First-principles data

Formula & Space group & Case & Functional & Remark & Result & experiment \\
\hline
Li6SiCrO8 & Pm & - & PBE & doubtful & enthalpy of formation -2.27 eV per atom & - \\
C54 Al2Ru & - & - & r2SCAN+D3(BJ)-ATM+SOC & - & calculated band gap 0.16 eV & band gap = 0.3 eV (polycrystal, 95% dense, Arrhenius fit of resistivity above 500 K) \\
Ru2TaTi & P4/mmm, No. 123 & - & PBE & - & calculated band gap 0.00 eV & - \\
SnCdO2 & I4mm, No. 107 & - & PBEsol+D3(BJ) & - & enthalpy of formation -1.24 eV per atom & - \\
Mo3W5N8 & C2/m & - & PET-OMat-S (machine-learned potential) & doubtful: the cells may differ in a second way, such as a distortion that only some of them made, so their differences needn't come from the stated change; without LO-TO splitting & ω_max(Γ) 618 cm^-1 & - \\
SnPtSe4 & - & sheet, on the lattice of SnPtS4 & HSEsol & - & valence band maximum below the vacuum level 5.70 eV & - \\
3R-cuprous aluminate & - & (0001) biaxial strain, ε = -1.6% & r²SCAN & - & conduction-band effective mass 0.72 m0 & - \\
BTaC2 & P63mc, No. 186 & at the lattice parameters of BVC2 & PBEsol & - & average nearest-neighbour interatomic distance 1.750 Å; mean distance d_avg of the 4 nearest atoms from the Ta site 2.070 Å & - \\
Mo2TiNbSi8 & Pm, No. 6 & - & PBEsol & - & enthalpy of formation -0.40 eV per atom & - \\
ordered CdS0.5Se0.5 & R-3m, No. 166 & - & LDA & - & D(E) averaged from about 0.2 eV below to about 0.2 eV above EF 0.283 states/eV per atom; ⟨vF⟩ 3.228 10⁵ m/s & - \\
SnW3S5Se3 & P3m1, No. 156 & - & PBE+D3(BJ) & - & D(E) averaged from about 0.4 eV below to about 0.4 eV above EF 0.175 states/eV per atom & - \\
alpha-cristobalite SiO2 & P41212 & at 8 GPa & PBEsol & - & softest optical mode frequency at q = 0 (negative if unstable) 88.94 cm^-1; ε∞ (isotropic average) 2.705 & SiO2 (P41212) at ambient pressure: electronic permittivity = 2.2 (along c) \\
ordered Sn0.5Ge0.5C7 & Imm2, No. 44 & - & GFN1-xTB (tight binding) & - & reciprocal of the direction-averaged inverse hole effective mass 0.905 m0 & - \\
BiSbSe2Te & R3m, No. 160 & - & PBEsol & - & conduction-band effective mass 0.20 m0 & - \\
GdCuZn & Imm2 & - & PBE & - & ρ 8.120 g/cc; average nearest-neighbour interatomic distance 2.715 Å; unit cell dimension a 4.440 Å; b 7.054 Å; lattice constant c 7.475 Å; mean distance d_avg of the 14 nearest atoms from the Gd site 3.182 Å & - \\
SnCd3Pt2 & R3m, No. 160 & - & PBE & - & D(E) averaged from about 0.2 eV below to about 0.2 eV above EF 0.460 states/eV per atom & - \\
CdPtSb3 & I4mm, No. 107 & - & PBEsol & - & calculated band gap 0.00 eV & - \\
AlGa2P3 & P63mc, No. 186 & - & PBEsol+D3(BJ) & - & calculated Eg^dir 1.616 eV & - \\
Ge3Si5 & Amm2 & +3% biaxial strain in the (001) plane & GFN1-xTB (tight binding) & without LO-TO splitting & ω_max(Γ) 409 cm^-1 & - \\
Al2ScLaO6 & I-42m, No. 121 & at 1.5 GPa & SCAN & - & conduction-band effective mass 1.24 m0 & - \\
ordered ZnS0.625Se0.375 & P3m1, No. 156 & (0001) biaxial strain, ε = +3% & HSE06@PBE & - & calculated band gap 2.47 eV & - \\
ordered Sr0.5Ca0.5F2 & R-3m, No. 166 & - & r²SCAN & doubtful: it includes the strain energy of another functional's geometry & enthalpy of formation -4.24 eV per atom & - \\
AgScO3 & Pm-3m, No. 221 & - & PW91 & doubtful & D(E) averaged from about 0.2 eV below to about 0.2 eV above EF 0.284 states/eV per atom & - \\
InPO4 (indium(III) phosphate) & Pnma, No. 62 & under uniaxial strain of +2.4% in the [010] direction & PBEsol & - & strain-induced change in total energy 2.583 meV/atom; tension-positive uniaxial stress 3.059 GPa & - \\